Crystal & Space group & Case & measured & Theory & Remark & Result \\
\hline
monoclinic ordered Hf$_{0.5}$Ti$_{0.5}$O$_2$ & P2$_1$ & - & - & PBE & - & lattice constant a 5.006 Å; lattice constant b 5.061 Å; lattice constant c 5.189 Å \\
chalcopyrite GaCuSe$_2$ & - & at a (001) biaxial strain of +1.2% & unstrained GaCuSe2 (I-42d): a = 5.618 Å & PBEsol & - & lattice constant a 5.657 Å; lattice constant c 10.95 Å \\
wurtzite H$_4$NF & - & O substitutional on N, doped with 12.5% oxygen & - & r2SCAN & - & lattice constant a 4.435 Å; mean distance from the doped site to its 4 nearest neighbours 1.169 Å; change in volume per atom 1.221 % \\
hexagonal PbMgLi$_2$ & P6$_3$/mmc & - & - & r2SCAN & - & lattice constant a 4.862 Å; lattice constant c 8.708 Å \\
trigonal MoSeS & P$\bar{3}$m1 & Bi substitutional on Mo (next to 6 Se), doped with 25% bismuth & - & PBE+D3(BJ) & - & lattice constant a 3.218 Å; lattice constant c 26.31 Å; mean distance from the doped site to its 6 nearest neighbours 3.056 Å; change in volume per atom 6.747 % \\
orthorhombic W$_2$C & Pbcn & - & a = 4.719, b = 6.017, c = 5.181 Å (single crystal, single-crystal X-ray diffraction, on the paper's own axes); W2C (hexagonal): density 17.34 g/cm³ (theoretical density) & PBEsol & - & lattice constant a 4.709 Å; lattice constant b 6.048 Å; lattice constant c 5.183 Å; density 17.09 g/cm³; mean distance to the nearest neighbour 2.096 Å; shortest distance between two atoms 2.096 Å \\
GaAl4P5 & Cm & - & - & PBEsol & - & lattice constant a 6.694 Å; lattice constant b 3.865 Å; lattice constant c 15.92 Å \\
tetragonal ordered BaZr$_{0.5}$Ti$_{0.5}$O$_3$ & P4mm & F substitutional on O (next to 2 Zr), on 1 of 24 sublattice sites & - & PBE & - & lattice constant a 5.813 Å; lattice constant c 4.244 Å; mean distance from the doped site to its 2 nearest neighbours 2.219 Å; change in volume per atom 0.386 % \\
orthorhombic ordered Sn$_{0.125}$Si$_{0.375}$Ge$_{0.5}$ & Amm2 & - & - & PBEsol & - & lattice constant a 4.022 Å; lattice constant b 8.056 Å; lattice constant c 11.39 Å \\
LiNbO3-type FeInO$_3$ & - & - & - & r2SCAN & not the ground state & lattice constant a 5.304 Å; lattice constant c 14.13 Å \\
HfVO4 & P-421m & - & - & PBEsol & - & lattice constant a 4.664 Å; lattice constant c 6.069 Å; density 7.381 g/cm³; mean distance to the nearest neighbour 1.934 Å; shortest distance between two atoms 1.887 Å \\
tetragonal ZrBaO$_3$ & I4/mcm & N substitutional on O (site 2 of 2), doped with 16.7% nitrogen & - & PBEsol & - & lattice constant a 5.980 Å; lattice constant c 8.362 Å; mean distance from the doped site to its 2 nearest neighbours 2.173 Å; change in volume per atom 2.128 % \\
BaCaZr2O6 & I-42m & - & - & r2SCAN & - & lattice constant a 5.773 Å; lattice constant c 8.393 Å; density 5.412 g/cm³; mean distance to the nearest neighbour 2.205 Å; mean distance from Zr to its 6 nearest neighbours 2.102 Å \\
trigonal TiHf$_2$CN$_2$ & P3m1 & - & - & PBE & - & lattice constant a 3.180 Å; lattice constant c 15.46 Å \\
trigonal SnSi$_5$C$_3$Ge$_3$ & P3m1 & Al substitutional on Si (site 1 of 5), doped with 6.67% aluminum & - & PBE & - & lattice constant a 3.586 Å; lattice constant c 18.09 Å; mean distance from the doped site to its nearest neighbour 1.974 Å; change in volume per atom 0.188 % \\
cubic antiperovskite Ca$_3$NBi & - & - & a = 4.888 Å (cubic Pm3m anti-perovskite, 305 K) & PBEsol & - & lattice constant a 4.853 Å \\
rhombohedral ScSbSeTe$_2$ & R3m & Cl substitutional on Te (next to 3 Sc), doped with 7.14% chlorine & - & PBE+D3(BJ) & - & lattice constant a 4.029 Å; lattice constant c 29.37 Å; mean distance from the doped site to its 3 nearest neighbours 2.666 Å; change in volume per atom -0.782 % \\
triclinic ordered Ga$_{0.2}$Al$_{0.8}$As$_{0.2}$Sb$_{0.8}$ & P1 & - & - & r2SCAN & - & lattice constant a 4.296 Å; lattice constant b 6.062 Å; lattice constant c 11.36 Å; density 4.391 g/cm³; mean distance to the nearest neighbour 2.588 Å; shortest distance between two atoms 2.478 Å \\
cubic SnFe$_3$ & Fm$\bar{3}$m & As substitutional on Sn, on 1 of 8 sublattice sites & - & PBEsol & - & lattice constant a 5.884 Å; mean distance from the doped site to its 8 nearest neighbours 2.396 Å; change in volume per atom -1.561 % \\
rhombohedral Ge$_4$Si$_3$C & R3m & - & - & r2SCAN & - & lattice constant a 3.759 Å; lattice constant c 37.16 Å \\
hexagonal GaIn$_2$N$_3$ & P6$_3$mc & O substitutional on N (next to 1 Ga and 3 In), on 1 of 18 sublattice sites & - & PBEsol & - & lattice constant a 3.418 Å; lattice constant c 16.82 Å; mean distance from the doped site to its 4 nearest neighbours 2.139 Å; change in volume per atom 0.514 % \\
tetragonal SiO$_2$ & I$\bar{4}$m2 & - & - & PBEsol & - & lattice constant a 7.221 Å; lattice constant c 12.17 Å \\
face-centered cubic Au & - & - & a = 4.078 Å (fcc), density 19.32 g/cm³ (ccp, 293 K) & PBE & - & lattice constant a 4.160 Å; density 18.18 g/cm³; mean distance to the nearest neighbour 2.941 Å; mean distance from Au to its 12 nearest neighbours 2.941 Å \\
Ga5AlN6 & P3m1 & - & - & PBEsol & - & lattice constant a 3.170 Å; lattice constant c 15.46 Å \\
tetragonal Si$_5$C$_3$Ge$_2$ & I$\bar{4}$m2 & N substitutional on C (site 1 of 2), doped with 6.67% nitrogen & - & PBEsol & - & lattice constant a 3.336 Å; lattice constant c 24.82 Å; mean distance from the doped site to its 4 nearest neighbours 1.933 Å; change in volume per atom 0.253 % \\
tetragonal NiFeB$_2$ & I$\bar{4}$m2 & Cu substitutional on Ni, doped with 10% copper & - & PBEsol & - & lattice constant a 2.932 Å; lattice constant c 14.54 Å; mean distance from the doped site to its 7 nearest neighbours 2.214 Å; change in volume per atom 0.456 % \\
tetragonal In$_2$Ba$_3$O$_6$ & I4/mmm & - & a = 4.192, c = 21.689 Å (diffraction) & PBEsol & - & lattice constant a 4.183 Å; lattice constant c 21.52 Å; density 6.505 g/cm³; mean distance to the nearest neighbour 2.243 Å; shortest distance between two atoms 2.073 Å \\
rock-salt NaCl & Fm$\bar{3}$m & - & a = 5.63 Å (NaCl type, 298 K), density 2.163 g/cm³ (halite, at STP) & PBEsol & - & lattice constant a 5.611 Å; density 2.198 g/cm³; mean distance to the nearest neighbour 2.805 Å; mean distance from Cl to its 6 nearest neighbours 2.805 Å \\
orthorhombic PtCoSi$_2$ & Pmc2$_1$ & Au substitutional on Pt, doped with 12.5% gold & - & r2SCAN & - & lattice constant a 3.403 Å; lattice constant b 5.908 Å; lattice constant c 5.279 Å; mean distance from the doped site to its 10 nearest neighbours 2.663 Å; change in volume per atom 0.553 % \\
orthorhombic PdPt$_3$Si$_4$ & Pmc2$_1$ & Ga substitutional on Pt (site 1 of 3), doped with 16.7% gallium & - & PBEsol & - & lattice constant a 3.619 Å; lattice constant b 12.03 Å; lattice constant c 5.523 Å; mean distance from the doped site to its 10 nearest neighbours 2.708 Å; change in volume per atom 1.427 % \\
trigonal ordered In$_{0.5}$Al$_{0.5}$N & P3m1 & Sn substitutional on Al, on 1 of 9 sublattice sites & - & LDA & - & lattice constant a 3.309 Å; lattice constant c 5.456 Å; mean distance from the doped site to its 4 nearest neighbours 2.120 Å; change in volume per atom 2.450 % \\
L12 TiZn3 & Pm-3m & Zr substituting for Ti, 12.5% Zr & - & PBEsol & - & lattice constant a 3.877 Å; mean distance from the doped site to its 12 nearest neighbours 2.792 Å; change in volume per atom 1.598 % \\